DFT results

Calculations on YGaO2S (P4mm, #99) with HSE (remark: without LO-TO splitting) yield a highest-frequency Γ mode without LO–TO splitting of 573 1/cm. Calculations on Nb3B4 (Immm, #71) with MACE-MPA-0 (machine-learned potential) (remark: without LO-TO splitting) yield a highest-frequency Γ mode without LO–TO splitting of 734 1/cm. Calculations on Cu4ZnAl (C2/m, #12) (+1.5% biaxial strain in the (100) plane) with r²SCAN (remark: doubtful: it relaxed to a cell whose proportions differ from the given one's by over 8%; without LO-TO splitting) yield a highest-frequency Γ mode without LO–TO splitting of 298 1/cm. With PET-MAD-S 1.6 (machine-learned potential), we obtain for TlPN2 (Fd-3m, #227) (remark: without LO-TO splitting) a highest-frequency Γ mode without LO–TO splitting of 1265 1/cm. Calculations on Cs4ZnSb2 (R-3m, #166) with PBEsol+SOC (remark: without LO-TO splitting) yield a highest-frequency Γ mode without LO–TO splitting of 277 1/cm. Calculations on D019 Mn3Ge (-1.5% uniaxial strain along [0001]) with r²SCAN (remark: without LO-TO splitting) yield a highest-frequency Γ mode without LO–TO splitting of 274 1/cm. With PET-MAD-S 1.6 (machine-learned potential), we obtain for AgHg2InSe4 (I-42m, #121) (-2% biaxial strain in the (001) plane) (remark: without LO-TO splitting) a highest-frequency Γ mode without LO–TO splitting of 196 1/cm. With GGA-PBEsol, we obtain for Sc3NiAl3Si2 (P-62m, #189) (remark: without LO-TO splitting) a highest-frequency Γ mode without LO–TO splitting of 383 1/cm. With GGA-PBEsol, we obtain for Sr2CdO3 (Immm) (remark: without LO-TO splitting) a highest-frequency Γ mode without LO–TO splitting of 398 1/cm. Calculations on Sr2SeH2 (I4/mmm, #139) with GGA-PBEsol (remark: without LO-TO splitting) yield a highest-frequency Γ mode without LO–TO splitting of 929 1/cm. Calculations on Mg3Zn3S2Te4 (P3m1) (on the lattice of Cd3Zn3S2Te4) with r²SCAN (remark: without LO-TO splitting) yield a highest-frequency Γ mode without LO–TO splitting of 362 1/cm. Calculations on HfSn2GeO8 (Cmm2, #35) with GGA-PBEsol (remark: without LO-TO splitting) yield a highest-frequency Γ mode without LO–TO splitting of 770 1/cm. With HSE, we obtain for Cd3ZnSe3Te (Cm, #8) (-0.75% uniaxial strain along [100]) (remark: without LO-TO splitting) a highest-frequency Γ mode without LO–TO splitting of 194 1/cm. Calculations on Rb2SnZn2Te4 (C2/m) with PET-OMAD-S (machine-learned potential) (remark: without LO-TO splitting) yield a highest-frequency Γ mode without LO–TO splitting of 194 1/cm. With PET-OMat-S+D3(BJ) (machine-learned potential), we obtain for HgZn4Se2Te3 (R3m, #160) (-1.2% uniaxial strain along [11-20]) (remark: without LO-TO splitting) a highest-frequency Γ mode without LO–TO splitting of 216 1/cm. Calculations on Cs2CaCd2Se4 (C2/m, #12) (-2% biaxial strain in the (010) plane) with GGA-PBEsol (remark: without LO-TO splitting) yield a highest-frequency Γ mode without LO–TO splitting of 214 1/cm. With PET-OMAD-S (machine-learned potential), we obtain for TiW (Cmmm) (remark: without LO-TO splitting) a highest-frequency Γ mode without LO–TO splitting of 236 1/cm. With SevenNet-0 (machine-learned potential), we obtain for Ta2WSi6 (C222, #21) (remark: without LO-TO splitting) a highest-frequency Γ mode without LO–TO splitting of 375 1/cm. Calculations on Zn3STe2 (P3m1) with PET-OMat-S (machine-learned potential) (remark: without LO-TO splitting) yield a highest-frequency Γ mode without LO–TO splitting of 284 1/cm. Calculations on Al2TeSe (P-6m2, #187) with r2SCAN+D3(BJ) (remark: without LO-TO splitting) yield a highest-frequency Γ mode without LO–TO splitting of 455 1/cm. With PET-MAD-S 1.6 (machine-learned potential), we obtain for InAlGe2 (P4/mmm, #123) (remark: without LO-TO splitting) a highest-frequency Γ mode without LO–TO splitting of 199 1/cm. With DFT-LDA, we obtain for AsSeCl (P3m1, #156) (at 4 GPa) (remark: without LO-TO splitting) a highest-frequency Γ mode without LO–TO splitting of 293 1/cm. With GGA-PBEsol, we obtain for palmierite-type Ba3V2O8 (-1.5% biaxial strain in the (0001) plane, other dimensions held) (remark: without LO-TO splitting) a highest-frequency Γ mode without LO–TO splitting of 868 1/cm. Calculations on Rh2In3 (P-3m1, #164) (-2.4% uniaxial strain along [0001], other dimensions held) with r²SCAN (remark: without LO-TO splitting) yield a highest-frequency Γ mode without LO–TO splitting of 224 1/cm. With GGA-PBEsol, we obtain for 1T-PtTe2 (-2.4% biaxial strain in the (0001) plane, other dimensions held) (remark: without LO-TO splitting) a highest-frequency Γ mode without LO–TO splitting of 181 1/cm. With r²SCAN, we obtain for Al4P3As (I-42m) (+2.4% uniaxial strain along [001]) (remark: without LO-TO splitting) a highest-frequency Γ mode without LO–TO splitting of 430 1/cm. With r²SCAN, we obtain for tetragonal MoO2 (remark: doubtful: the cells may be in different spin or electronic states, so their differences needn't come from the stated change; without LO-TO splitting) a highest-frequency Γ mode without LO–TO splitting of 605 1/cm. When MoO2 (monoclinic, P21/c) is measured, the highest zone-centre phonon is 740 cm⁻¹ (film, Raman spectroscopy). Calculations on SrCd3Ga (I4mm) with MACE-MPA-0 (machine-learned potential) (remark: without LO-TO splitting) yield a highest-frequency Γ mode without LO–TO splitting of 150 1/cm. With rev-vdW-DF2, we obtain for SnGeO2 (P4/nmm, #129) (-1% uniaxial strain along [100]) (remark: without LO-TO splitting) a highest-frequency Γ mode without LO–TO splitting of 519 1/cm. With HSE, we obtain for Cd2Zn4S3Se3 (P3m1, #156) (+1% biaxial strain in the (10-10) plane, other dimensions held) (remark: without LO-TO splitting) a highest-frequency Γ mode without LO–TO splitting of 316 1/cm. Calculations on TlSrFCl2 (P2_1/m, #11) (on the lattice of TlCdFCl2) with r2SCAN+rVV10 (remark: without LO-TO splitting) yield a highest-frequency Γ mode without LO–TO splitting of 391 1/cm. With r2SCAN+D4, we obtain for NaIO3 (R3m, #160) (remark: without LO-TO splitting) a highest-frequency Γ mode without LO–TO splitting of 756 1/cm.